HfTiGe2O8 (Pm); DD-PBE0; calculated largest energy gap near the Fermi level: 3.926 eV; calculated energy gap between occupied and unoccupied states: 3.926 eV
AlGa2P3 (Cm), neutral missing aluminum atom (v_Al) (site 1 of 2), simulation box of 36 atoms; hybrid DFT (HSE06) (remark: doubtful: the moment doesn't fit the electron count, so bands are partly filled on this k-mesh); calculated largest energy gap near the Fermi level: 1.358 eV; calculated energy gap between occupied and unoccupied states: 0.000 eV; net magnetic moment of the simulation cell (spin only): 1.5 μ_B; maximum local spin moment: 0.394 μ_B
wurtzite CdTe (P63mc), Ge substituting for Te, 12.5% Ge; WC; calculated largest energy gap near the Fermi level: 0.226 eV; calculated energy gap between occupied and unoccupied states: 0.000 eV [measured: CdTe (P63mc): band gap = 1.47 eV (film, UV-Vis absorption)]
Mg3Pb5S8 (Amm2), Bi substituting for Mg (site 1 of 2), 1 in 6; LAK; calculated largest energy gap near the Fermi level: 1.510 eV; calculated energy gap between occupied and unoccupied states: 0.000 eV